Computed values

DFT (r2SCAN) run on Cs3 Ge4 Pt6 Sn2 [Fmmm, No. 69] finished: bulk modulus B = 36 GPa
DFT (r2SCAN) run on Pd1 Si9 [R-3m, No. 166], ISPIN = 1 finished: E_f = -0.06 eV per atom
r2SCAN+U run on Mn4 O9 Sb2 [Pbcn, No. 60] finished: maximum local magnetic moment = 4.16 μB, magnetic polarization J = 0.00 T, ferromagnetic stabilization energy relative to the lowest competing magnetic order = -44 meV per magnetic atom
r2SCAN+U+rVV10 run on Ca1 Cl2 Co2 O8 Te3 [P21/c, No. 14] finished: computed energy band gap = 3.10 eV
revTPSS run on As1 Hf6 Sc3 Te23 Ti3 [P31m, No. 157] finished: V/N = 28.7 Å³ per atom
r2SCAN+rVV10 run on Bi3GaS6 [P21/m] finished: magnetic moment per atom = 0.00 Bohr magnetons per atom
DFT (r2SCAN) run on AgScInO3(OH) [P21/m] finished: computed energy band gap = 2.17 eV
r2SCAN+rVV10 run on Cd2 In2 Te5 [P21, No. 4] finished: E_f = -0.47 eV per atom
the study of doping limits (r2SCAN+rVV10, against HSE06's band edges) run on Os1 S1 Te1 [P213, No. 198] finished: n-type pinning energy below the CBM = -1.16 eV
r2SCAN+rVV10 run on Cs7 In1 Se16 Zn12 [Cm, No. 8] finished: density = 5.15 g cm⁻³, energy above the convex hull of competing phases = 22 meV per atom, atomisation energy per atom = 3.02 eV per atom
r2SCAN+rVV10 run on CsAgZrS3 [P21/m], (010) surface finished: surface energy σ = 0.50 J/m^2
DFT (r2SCAN) run on Bi1 Hf2 Lu1 Pt3 Sn2 (401) [C2221, No. 20] finished: surface energy σ = 1.64 J/m^2
PET-MAD, on structures that it relaxed and DFT didn't run on Ag1 Ti1 V5 W3 (001) [P4/nmm, No. 129] (remark: on (001), next to Ag) finished: E_a(H2O(g) dissociative adsorption, MLIP//MLIP) = 0.86 eV, activation energy for H2O* dissociation (ML potential energies and geometries) = 1.24 eV, energy of the H2O dissociation transition state, optimised and evaluated with a machine-learned interatomic potential = 0.86 eV
DFT (r2SCAN) run on Al2 As3 Cd1 Cs1 [Ama2, No. 40] finished: density = 4.61 g cm⁻³, energy above the convex hull of competing phases = 22 meV per atom, atomisation energy per atom = 3.08 eV per atom
DFT (r2SCAN) run on Al2 La10 N5 [P4/mmm, No. 123] finished: V/N = 24.4 Å³ per atom
hybrid DFT (HSE06) run on Ca1 S3 Sn2 [P-3m1, No. 164] finished: computed energy band gap = 0.86 eV
DFT (r2SCAN) run on Pt8 V1 [I4/mmm, No. 139] finished: shear modulus = 89 GPa, elastic modulus = 240 GPa
a learned potential, on slabs that it relaxed and DFT didn't run on Sc2O [P42/mnm], face: (0 0 1) finished: weighted surface energy ⟨γ⟩ from the Wulff construction (slabs optimised with an ML potential, not with DFT) = 1.38 J/m^2, area fraction of the dominant facet family in the Wulff shape (MLIP-relaxed slabs, no DFT relaxation) = 50 %, equilibrium crystal shape (ECS) flatness (slabs relaxed by ML potential, not DFT) = 1.01, elongation of the equilibrium crystal shape from slabs relaxed with a machine-learned potential rather than DFT = 1, equilibrium morphology sphericity (slabs optimised by ML potential, not by DFT) = 0.95, relative area of the {001} form in the equilibrium morphology (slabs optimised with a machine-learning force field, not by DFT) = 2 %
DFT (r2SCAN) run on Ni1 Pd1 W1 (012) [Pmmn, No. 59], ISPIN = 1 finished: work function Φ = 4.66 eV
DFT (r2SCAN) run on Au1 In2 Pd1 Rh1 (001) [Pmc21, No. 26] (remark: on the RhIn side of (001), nearest to Rh) finished: r2SCAN E_act for surface dissociation of H2 (gas-phase initial state) = 0.12 eV
DFT (r2SCAN) run on Gd2 Ir1 O6 [P2/c, No. 13] finished: shear modulus = 68 GPa, elastic modulus = 177 GPa
r2SCAN+rVV10 run on La2 O4 Zn1 [I4/mmm, No. 139] finished: density = 7.05 g cm⁻³, energy above the convex hull of competing phases = 59 meV per atom, atomisation energy per atom = 6.15 eV per atom
hybrid DFT (HSE06) run on Mn1 Ni1 O3 [Ibca, No. 73] finished: computed smallest valence-to-conduction band separation at the same k-point = 2.17 eV, density = 5.58 g cm⁻³, energy above the convex hull of competing phases = 109 meV per atom [experiment: Mn1 Ni1 O3 (rhombohedral, R-3): band gap = 2.2 eV (nanostructure, UV-visible absorption)]
DFT (r2SCAN) run on Li3Cd28VSe32 [P-42m] finished: magnetic moment per atom = 0.00 Bohr magnetons per atom
r2SCAN+rVV10 run on ordered Mg0.5HgZn0.5Ga3As3Se2 [Pm, No. 6] finished: V/N = 23.9 Å³ per atom
DFT (r2SCAN) run on LaBiMnO6 [P-31c] finished: E_f = -2.12 eV per atom
r2SCAN+rVV10 run on P2 S6 Zn2 [C2/c, No. 15] finished: V/N = 22.1 Å³ per atom
r2SCAN+D4 run on Bi1 S2 Sb1 Te1 [Pnma, No. 62] finished: computed energy band gap = 1.11 eV
DFT (r2SCAN) run on Be2 N4 Sr1 W1 [P31c, No. 159] finished: magnetic moment per atom = 0.00 Bohr magnetons per atom
r2SCAN with the RPA's correction run on Al1 Cu1 [Pm-3m, No. 221], neutral Vac_Cu center finished: formation energy of a neutral Cu vacancy including the random phase approximation correction = 0.00 eV
r2SCAN+rVV10 run on Rb4(O2)3 [P1] finished: density = 3.84 g cm⁻³, energy above the convex hull of competing phases = -9 meV per atom, atomisation energy per atom = 3.12 eV per atom, DOS(E_F) = 0.57 per eV per atom [experiment: Rb4(O2)3 (I-43d): density = 3.53 g/cm³ (273 K)]
DFT (r2SCAN) run on WCoB [Pnma], (210) surface, slab: large finished: r2SCAN-calculated adsorption energy E_ads for H2O = -1.06 eV, r2SCAN-calculated adsorption energy E_ads for NH3 = -1.50 eV, H2O adsorption energy minus NH3 adsorption energy with the r2SCAN meta-GGA functional = 0.44 eV